Computed values

According to PET-OMat-S (machine-learned potential), Mo₂Nb₄C₃ (No. 156) (remark: without LO-TO splitting) has a highest zone-center phonon frequency of 628 cm-1.

According to DFT (PBEsol), PtCaO₃ (No. 186) (remark: without LO-TO splitting) has a highest zone-center phonon frequency of 674 cm-1.

At the MACE-MPA-0+D3(BJ) (machine-learned potential) level, C₇H₄NiO₂S₇ (No. 15) (P = 2 GPa) (remark: without LO-TO splitting) shows a highest zone-center phonon frequency of 3137 cm-1.

According to MACE-MPA-0 (machine-learned potential), Ga₂Al₆Mn (No. 189) (remark: without LO-TO splitting) has a highest zone-center phonon frequency of 298 cm-1.

According to DFT (PBEsol), GaAuPdPt (No. 99) (remark: without LO-TO splitting) has a highest zone-center phonon frequency of 222 cm-1.

At the DFT (PBEsol) level, Si₂GeSn (No. 25) ((001) plane strained biaxially by +1.5%) (remark: without LO-TO splitting) shows a highest zone-center phonon frequency of 433 cm-1.

At the MACE-MPA-0 (machine-learned potential) level, MoAgLiO₄ (No. 82) (remark: without LO-TO splitting) shows a highest zone-center phonon frequency of 811 cm-1.

According to EAM (force field), Cu₃Au₂ (No. 43) (remark: without LO-TO splitting) has a highest zone-center phonon frequency of 208 cm-1.

At the SevenNet-l3i5 (machine-learned potential) level, Pd₄CoFe₅ (No. 65) (remark: without LO-TO splitting) shows a highest zone-center phonon frequency of 282 cm-1.

According to optB88-vdW, ZrPdAuPb (F-43m) (remark: without LO-TO splitting) has a highest zone-center phonon frequency of 119 cm-1.

According to SevenNet-0 (machine-learned potential), Al₂NiMn₂B₂ (No. 65) (remark: doubtful: it relaxed to a cell whose proportions differ from the given one's by over 8%; without LO-TO splitting) has a highest zone-center phonon frequency of 632 cm-1.

According to PET-OMat-S (machine-learned potential), Y₄La₄Ba (No. 139) (remark: without LO-TO splitting) has a highest zone-center phonon frequency of 109 cm-1.

According to EAM (force field), CoPd2Ni2 (I4mm) (remark: without LO-TO splitting) has a highest zone-center phonon frequency of 266 cm-1.

At the MACE-MPA-0 (machine-learned potential) level, SnNiLa (No. 189) (remark: without LO-TO splitting) shows a highest zone-center phonon frequency of 164 cm-1.

According to Tersoff (force field), Ge (No. 12) (remark: without LO-TO splitting) has a highest zone-center phonon frequency of 339 cm-1. When Ge (diamond type, Fd-3m) is measured, the highest zone-centre phonon is 301 cm⁻¹ (Raman scattering).

At the DFT (r2SCAN) level, ReNiSn (F-43m) (remark: without LO-TO splitting) shows a highest zone-center phonon frequency of 241 cm-1.

According to PET-OMAD-S (machine-learned potential), Mg2Be3S4Se (Imm2) (remark: without LO-TO splitting) has a highest zone-center phonon frequency of 592 cm-1.

At the PET-MAD-S 1.6+D3(BJ) (machine-learned potential) level, C₆H₂₂F₄N₂Sn (No. 2) (remark: without LO-TO splitting) shows a highest zone-center phonon frequency of 3168 cm-1.

According to SevenNet-l3i5 (machine-learned potential), SnHgAg₂S₄ (No. 40) (remark: without LO-TO splitting) has a highest zone-center phonon frequency of 323 cm-1.

At the SevenNet-0 (machine-learned potential) level, CaYB2Se6 (R-3) (remark: without LO-TO splitting) shows a highest zone-center phonon frequency of 685 cm-1.

According to DFT (PBEsol), rock-salt RbF (No. 225) (under uniaxial strain of +2% in the [110] direction, other dimensions fixed) (remark: without LO-TO splitting) has a highest zone-center phonon frequency of 148 cm-1. Measurements on unstrained RbF (Fm-3m) find a highest zone-centre phonon of 156 cm⁻¹ (far-infrared reflection).

According to MACE-MPA-0+D3(BJ) (machine-learned potential), C₆H₃F₅O₃Se (No. 2) (remark: without LO-TO splitting) has a highest zone-center phonon frequency of 3148 cm-1.

At the PET-OMat-S (machine-learned potential) level, TaMnPd6 (P4/mmm) (remark: without LO-TO splitting) shows a highest zone-center phonon frequency of 206 cm-1.

According to PET-OMat-S (machine-learned potential), Pd₂MgO₃ (No. 12) (remark: without LO-TO splitting) has a highest zone-center phonon frequency of 505 cm-1.

According to DFT (PBEsol), AuNa₂K₃O₂Te (No. 115) (remark: without LO-TO splitting) has a highest zone-center phonon frequency of 601 cm-1.

According to SevenNet-l3i5 (machine-learned potential), AlGa₇P₄Sb₄ (No. 160) (remark: without LO-TO splitting) has a highest zone-center phonon frequency of 396 cm-1.

At the rVV10 level, SnCdSeTe (No. 156) (remark: without LO-TO splitting) shows a highest zone-center phonon frequency of 174 cm-1.

At the hybrid DFT (HSE06) level, AlAg₃Pd₄ (No. 139) (remark: without LO-TO splitting) shows a highest zone-center phonon frequency of 233 cm-1.

At the SevenNet-0 (machine-learned potential) level, U₂NBiSe₂ (No. 115) (remark: without LO-TO splitting) shows a highest zone-center phonon frequency of 172 cm-1.

According to MACE-MPA-0 (machine-learned potential), Bi₂Zn₄O (No. 139) (remark: without LO-TO splitting) has a highest zone-center phonon frequency of 382 cm-1.

According to PET-MAD-S 1.6 (machine-learned potential), CdInTlGeS₄ (No. 23) (remark: without LO-TO splitting) has a highest zone-center phonon frequency of 372 cm-1.

At the DFT (PBEsol) level, CoRuW₂ (No. 123) (remark: without LO-TO splitting) shows a highest zone-center phonon frequency of 238 cm-1.